Task: estimate the r2SCAN+rVV10 shifted to the HSE06 gap result for Gd3BiO4Br4 (Amm2).
Answer: static refractive index n(0) 2.11, high-frequency dielectric constant ε<sub>∞</sub> 4.44, real part of the complex refractive index at 589 nm 2.16, double refraction at long wavelengths 0.101, optical anisotropy Δn (589 nm) 0.109 and Abbe number 30

Q: What does r²SCAN give for triclinic LiGeSe<sub>2</sub> (P-1, #2)?
A: The calculated band gap is 1.55 eV.
Experimentally, it has a band gap of 2.08 eV (UV-visible-NIR diffuse reflectance).

Task: estimate the r²SCAN result for trigonal Zr<sub>6</sub>CN (P-31c, #163).
Answer: electric field gradient (EFG) V<sub>zz</sub> at nitrogen nuclei -0.06 ×10²¹ V/m², electric field gradient asymmetry η at the nitrogen nucleus 0.00, N quadrupolar coupling constant C<sub>Q</sub> (absolute value) 0.030 MHz and N NQR frequency ν<sub>NQR</sub> (highest line) 0.023 MHz

Task: estimate the r2SCAN+rVV10 result for CsRbK2OBr2 (I4mm).
Answer: m*<sub>DOS</sub> (electrons) 0.41 mₑ, effective conduction band density of states (300 K) 6.5e+18 per cm³, energy separation between the two lowest conduction bands 0.90 eV, hole mass 2.0 mₑ, density-of-states mass m<sub>d</sub>* for holes 6.4 mₑ and effective density of states in the valence band at 300 K 4e+20 per cm³